First-principles data

PET-MAD-S 1.6 (machine-learned potential) run on K2HgSe [Fm-3m] finished: energy of formation = -0.91 eV/atom
HSE06+D3(BJ) run on VClBr3 [Pmn21], at 3 GPa finished: net moment = 0.20 μB/atom
rev-vdW-DF2 run on W3IrPt2 [P4/mmm, #123] finished: calculated band gap = 0.00 eV
SCAN run on ordered Cs0.5Na0.5H [R3m, #160] finished: calculated band gap = 3.07 eV
HSE run on BeMgSn2Sb4 [I-42m] finished: calculated smallest direct gap = 0.477 eV
r²SCAN run on KRb3Sr4Bi4 [I4mm] finished: energy of formation = -0.86 eV/atom
LDA run on CaMg2Bi2 [P-3m1, #164], -0.75% (0001) biaxial strain finished: energy relative to the unstrained cell = 0.984 meV/atom, mean in-plane stress, positive in tension = -0.750 GPa
r²SCAN run on ordered CuAlSe1.5Te0.5 [C2, #5] finished: hole mass (harmonic mean over directions) = 0.406 m_e
GGA-PBEsol run on ordered In0.5Al0.5P0.25Sb0.25As0.5 [Pm, #6] finished: bulk modulus = 62 GPa
DD-r2SCANH run on LiO2Cl [Cmcm, #63], pressurized to 1 GPa finished: calculated band gap = 6.88 eV
MACE-MPA-0 (machine-learned potential) run on Sc2ZrGaN [P4/mmm] finished: lowest optical phonon at the zone centre (negative if imaginary) = 118.4 cm⁻¹
GGA-PBEsol run on Si2N2O [Cmc21], +4.5% biaxial strain in the (001) plane finished: volume = 12.9 Å³/atom; vs experimental value: unstrained Si2N2O (Cmc21): volume 11.82 Å³/atom (diffraction)